Simulation summary

[SevenNet-0 (machine-learned potential)] Cu2HgSnSe2S2 (Fmm2): volume per atom = 23.7 Å^3/atom
[DD-RSH-CAM] 4H-SnS2: theoretical E_gap = 2.36 eV [experiment: band gap 2.22 eV (4-layer polytype, optical absorption)]